Computed values

Compound	Space group	Case	Method	Remark	Result	experiment
Ga2Al2PAs3	Amm2, no. 38	Al-site Sn (next to 2 As and 2 P), 1 out of 8	HSE06	-	calculated widest gap near the Fermi level 1.626 eV; calculated gap between filled and empty levels 0.000 eV	-
Na2Cu3Ge4O12	P-1, no. 2	Ge-site Sb (5-fold site), 1 out of 8	HSE06	not the ground state; doubtful: the cells may differ in a second way, such as a distortion that only some of them made, so their differences needn't come from the stated change	calculated widest gap near the Fermi level 0.908 eV; calculated gap between filled and empty levels 0.521 eV	-
Ge7SSe2Te4	Cm	-	DD-RSH-CAM+SOC	-	calculated widest gap near the Fermi level 0.367 eV; calculated gap between filled and empty levels 0.367 eV	-
Ca3BPO3	P6_3/mmc, no. 194	-	HSE06	-	calculated widest gap near the Fermi level 3.281 eV; calculated gap between filled and empty levels 3.281 eV	-
Tl2PdCl3Br	Amm2	Pb substituting for Tl, 1 in 8	r2SCAN	-	calculated widest gap near the Fermi level 0.991 eV; calculated gap between filled and empty levels 0.000 eV	-
WMoSe3Te	P-3m1	Bi substituting for Te, 1 in 8	TM	doubtful: the moment doesn't fit the electron count, so bands are partly filled on this k-mesh	calculated widest gap near the Fermi level 0.586 eV; calculated gap between filled and empty levels 0.000 eV	-
2H-WS2	-	W-site Au, 1 out of 8	HSE06+D3(BJ)	doubtful: a hybrid seldom loses a moment, so this one has probably kept a false state from its start	calculated widest gap near the Fermi level 0.318 eV; calculated gap between filled and empty levels 0.000 eV; net spin moment of the cell 0.000 μB; largest spin moment on one atom 0.000 μB	WS2 (layered van der Waals crystal, P63/mmc): band gap 1.4 eV (300 K, ionic liquid-gated ambipolar transistor transfer curves)
Sr4SbBr5	C2/m, no. 12	neutral vacant Sr site (next to 4 Br and 2 Sb), periodic cell with 30 atoms	HSE06	-	calculated widest gap near the Fermi level 1.412 eV; calculated gap between filled and empty levels 1.412 eV	-
ferroelectric LiTaO3	R3c	Zn substituting for Ta, 1 in 8	HSE06	doubtful	calculated widest gap near the Fermi level 2.170 eV	undoped LiTaO3 (R3c): band gap 4.7 eV
Cd2Zn2S3Te	Pm, no. 6	-	HSE06	-	calculated widest gap near the Fermi level 1.650 eV; calculated gap between filled and empty levels 1.650 eV	-
Ag2HgSnS2Se2	C2	Au substituting for Ag, 25% Au	HSEsol+SOC	-	calculated widest gap near the Fermi level 1.113 eV; calculated gap between filled and empty levels 1.113 eV	-
CdZn7Se2Te6	Pmm2, no. 25	neutral vacant Zn site (site 4 of 5), periodic cell with 32 atoms	PBEsol	-	calculated widest gap near the Fermi level 1.059 eV; calculated gap between filled and empty levels 0.000 eV	-
K2CuP	Cmcm, no. 63	neutral Cu self-interstitial, periodic cell with 32 atoms	HSE06	-	calculated widest gap near the Fermi level 1.824 eV; calculated gap between filled and empty levels 0.000 eV	-
GaAl6P2As5	R3m, no. 160	-	PBE0	-	calculated widest gap near the Fermi level 2.617 eV; calculated gap between filled and empty levels 2.617 eV	-
akimotoite (MgSiO3)	-	Si-site Ir, 1 out of 14	DD-r²SCANH	doubtful	calculated widest gap near the Fermi level 3.682 eV	undoped MgSiO3 (enstatite, Pbca): band gap 8.8 eV (300 K, normal-incidence specular reflectance)
Fr3TeSe	P-6, no. 174	neutral Te antisite on the Se site, periodic cell with 30 atoms	r2SCAN	-	calculated widest gap near the Fermi level 1.290 eV; calculated gap between filled and empty levels 1.290 eV	-